Simulation summary

[WC] hexagonal molybdenum phosphide, +1.5% biaxial strain in the (0001) plane, other dimensions held: DOS near EF (about ±0.2 eV) = 0.428 states/eV per atom, mean Fermi velocity ⟨vF⟩ = 5.776 10⁵ m/s, energy relative to the unstrained structure = 9.666 meV atom⁻¹, half-trace of the in-plane stress tensor (compression negative) = 6.774 GPa
[HSE06 hybrid DFT] AgCu (space group P4/nmm), on the lattice of RhCu (remark: doubtful): mean Fermi velocity ⟨vF⟩ = 14.67 10⁵ m/s
[GFN1-xTB (tight binding)] B3 aluminium phosphide, +4.5% shear strain between [110] and [001]: energy relative to the unstrained structure = 6.632 meV atom⁻¹, shear stress τ = 2.217 GPa
[CHGNet 0.3.0 (machine-learned potential)] HfScCo (space group Ima2, no. 46): maximum phonon frequency at Γ (simulation cell) = 189.7 1/cm, excess enthalpy over a mechanical mixture of I4/mcm Sc2Co and I4/mcm Hf2Co = 16.67 meV atom⁻¹
[r2SCAN meta-GGA] Nb2MoPt (space group Fm-3m, no. 225) (remark: without LO-TO splitting): highest-frequency Γ mode without LO–TO splitting = 209 1/cm
[DFT (PBEsol)] K2HfTaO6 (space group Fm-3m, no. 225): volume per atom = 13.4 Å3/atom
[r2SCAN+rVV10] ZrHf2SSe5 (space group P3m1, no. 156): hole effective mass (harmonic mean over directions) = 0.285 m0
[DFT (PBEsol)] Cs2BaMg2S4 (space group C2/m, no. 12): volume per atom = 30.6 Å3/atom
[MACE-MPA-0 (machine-learned potential)] V2ZnN (space group P63/mmc): E_f = -0.72 eV/atom
[SCAN+rVV10] PoAlGaO4 (space group I-4m2, no. 119): me* = 0.48 m0
[GW (G0W0@HSE06)] chalcopyrite CuBS2, +2% biaxial strain in the (110) plane: theoretical lowest direct bandgap = 2.887 eV [expt.: unstrained CuBS2 (I-42d): band gap = 3.61 eV (powder, UV-Vis diffuse reflectance)]
[DFT (PBEsol)] CrIn4 (space group Im-3m, no. 229): DOS near EF (about ±0.2 eV) = 0.185 states/eV per atom
[HSE06 hybrid DFT] SrSiO3 (space group R-3): frequency of the lowest Γ-point optical mode (negative values denote imaginary frequencies) = 143.9 1/cm
[vdW-DF] Si5C (space group P3m1, no. 156): DOS near EF (about ±0.2 eV) = 0.043 states/eV per atom
[PET-OMat-S (machine-learned potential)] Ga4NP2Bi (space group Pmm2, no. 25): frequency of the lowest Γ-point optical mode (negative values denote imaginary frequencies) = 39.34 1/cm
[r2SCAN meta-GGA] CuInC4N4 (space group P-43m): theoretical electronic band gap = 3.37 eV
[HSE06 hybrid DFT] CsTlCu2Br3Cl (space group P1, no. 1), +2.4% biaxial strain in the (001) plane, other dimensions held: theoretical electronic band gap = 3.83 eV
[HISS] Ti2VSi3 (space group Amm2, no. 38), at 8 GPa: volume per atom = 13.0 Å3/atom
[AK13] In2GaAs2P (space group Cm): hole effective mass (harmonic mean over directions) = 0.186 m0
[HSE06 hybrid DFT] CdSiPSb (space group I212121): theoretical electronic band gap = 1.10 eV
[PET-OMAD-S (machine-learned potential)] VSi (space group P2_13, no. 198): K0 = 178 GPa
[HSE06 hybrid DFT] Mn2FeOsSi8 (space group I4/mmm, no. 139) (remark: doubtful: the cell and its end members may not have kept one structure): excess enthalpy over a mechanical mixture of P4/mmm MnFeSi4 and P4/mmm MnOsSi4 = 16.95 meV atom⁻¹
[PBEsol+D3(BJ)+U] Mg5ZnO6 (space group P-4m2): volume per atom = 14.0 Å3/atom
[HSE06 hybrid DFT] Be4SeTe3 (space group P-4m2, no. 115): E_f = -0.58 eV/atom